When monoclinic BaGeSiS4 (P21/m) is calculated with r2SCAN+rVV10, the energy spacing of the two uppermost valence bands is 0.07 eV.
We ran r2SCAN+rVV10 on rhombohedral potassium gadolinium sulfide (KGdS2) (R-3m) and found that its pressure derivative of the band gap is -45.6 meV/GPa, its calculated change in band gap per unit volumetric strain is 2.16 eV, its calculated hydrostatic deformation potential of the lowest direct gap (dE/d ln V) is 2.16 eV, its normalized volume derivative of the magnetic moment, (V/M)(dM/dV) is 0.01 and its bulk modulus (K) is 47.5 GPa.
We ran DFT (r2SCAN) on hexagonal DyHg2 intermetallic (P6/mmm) and found that its incompressibility is 75 GPa.
When Na4SnSe4 (P-421c) is calculated with r2SCAN+rVV10, the stiffness coefficient c11 is 41.0 GPa, the stiffness coefficient c12 is 11.0 GPa, the stiffness coefficient c13 is 17.3 GPa, the stiffness coefficient c33 is 53.4 GPa, the stiffness coefficient c44 is 5.9 GPa and the stiffness coefficient c66 is 11.6 GPa.
When rhombohedral Sc8Ge3PTe4 (R-3m) is calculated with DFT (r2SCAN), the mean atomic volume is 23.0 A^3/atom.
When monoclinic Zr2V4Ge3C3 (C2/c) is calculated with DFT (r2SCAN), the distance between the nearest vanadium and carbon atoms is 2.03 angstrom, the distance between the nearest zirconium and carbon atoms is 2.28 angstrom and the distance between the nearest vanadium and germanium atoms is 2.66 angstrom.
When monoclinic thulium copper tungsten oxide (TmCuW2O8) (P2/c) is calculated with r2SCAN shifted to the HSE06 gap (remark: 4f levels left out), the calculated absorption edge offset above Eg is 0.23 eV, the optical absorption edge at 10 μm⁻¹ (direct transitions only) is 2.45 eV, the direct contribution to the absorption coefficient at 589 nm is 0.00 per μm and the maximum theoretical PV efficiency for a 0.5-micrometer-thick absorber (direct absorption only) is 15.0 %.
We ran DFT (r2SCAN) on hexagonal potassium hexafluorogermanate (P63mc) and found that its ΔHf is -3.00 eV atom⁻¹. Measurements on K2GeF6 (P-3m1) find a formation enthalpy of -2603 kJ/mol (at 298 K, by solution calorimetry).
When monoclinic C2H9GaN2 (Cc) is calculated with r2SCAN+rVV10, the mean Bader effective charge QB of N is -0.84 e, the mean Bader effective charge QB of H is -0.03 e, the mean Bader effective charge QB of Ga is 1.34 e and the mean Bader effective charge QB of C is 0.31 e.
When Sr14Al8Ge3 (R-3) is calculated with DFT (r2SCAN), the G is 19.4 GPa, the tensile modulus is 48.2 GPa, the Poisson's ratio is 0.24, the ρ_calc is 3.32 g/cc, the bulk modulus (K) is 30.9 GPa and the elastic anisotropy (universal index) is 0.14.
We ran DFT (r2SCAN) on Ca2PdIn8 (P4/mmm) and found that its ρλ along the worst axis is 18.1 ×10⁻¹⁶ Ω m².
We ran r2SCAN+rVV10 on orthorhombic rubidium gold oxide (Rb5AuO2) (Cmcm) and found that its 4p orbital population per Rb atom (occupied states) is 6.0, its mean energy of the filled rubidium 4p states measured from the valence band edge is -11.21 eV, its 5d orbital population per Au atom (occupied states) is 10, its mean energy of the filled gold 5d states measured from the valence band edge is -3.42 eV, its 2p orbital population per O atom (occupied states) is 5.4 and its mean energy of the filled oxygen 2p states measured from the valence band edge is -0.35 eV.